Computed values

Within HSE12s, a (010)-oriented surface of Sr6SeTe5 [C2/m] (20.8 Å slab) is found to have an IP of 4.69 eV. Experiment gives HfIr3 (Pm-3m) a volume of 15.13 Å³/atom (diffraction). Within SevenNet-0 (machine-learned potential), HfIr3 [Pm-3m] is found to have a cell volume per atom of 15.6 Å³/atom. As measured, undoped K2CdSnS4 (monoclinic) has a band gap of 2.2 eV. Within r2SCAN0, iodine incorporated on the sulfur sublattice (site 2 of 2) in K2CdSnS4 [C2] (6.25% I-doped) (remark: doubtful) is found to have a calculated largest Eg near the Fermi energy of 2.039 eV. A (10-10)-oriented surface of Sc3Au2CuZn3 [P-62m] (6.1 Å slab) was studied in DFT (r2SCAN), where its nearest-neighbor distance averaged over all atoms equals 2.602 Å, its film thickness t from the outermost nuclear positions equals 4.423 Å and its minimum interatomic distance equals 2.496 Å.